DFT results

Q: What does MACE-MPA-0 (machine-learned potential) give for Mg2Cu3O5 (magnesium copper oxide) (space group Imm2)?
A: The volume is 10.8 Å3/atom.

Task: estimate the DFT-PBEsol result for rhombohedral BiAlO3 (space group R3c) (at 10 GPa).
Answer: volume 10.4 Å3/atom

Task: estimate the PET-OMAD-S (machine-learned potential) result for La3Sc2P5 (lanthanum scandium phosphide) (space group C2/m) (at 6 GPa).
Answer: volume 21.7 Å3/atom

Task: estimate the DFT-r2SCAN result for TiSi (titanium silicide) (space group Cmmm) (+1% biaxial strain in the (100) plane).
Answer: volume 14.6 Å3/atom

Task: estimate the PET-OMAD-S (machine-learned potential) result for LaY3Pt4Bi4 intermetallic (space group Cm) (-1.2% biaxial strain in the (001) plane).
Answer: volume 24.8 Å3/atom

In the lab, Ag2O (Pn-3m) shows a volume of 17.98 Å³/atom (diffraction).
Task: estimate the revPBE result for cubic Ag2O.
Answer: volume 19.1 Å3/atom

Task: estimate the PET-OMAD-S (machine-learned potential) result for NbWO4 (niobium tungsten oxide) (space group Cmmm) (+0.75% uniaxial strain along [001]).
Answer: volume 11.4 Å3/atom

Q: What does optB88-vdW give for TaNbC2 (tantalum niobium carbide) (space group Pmm2)?
A: The volume is 11.7 Å3/atom.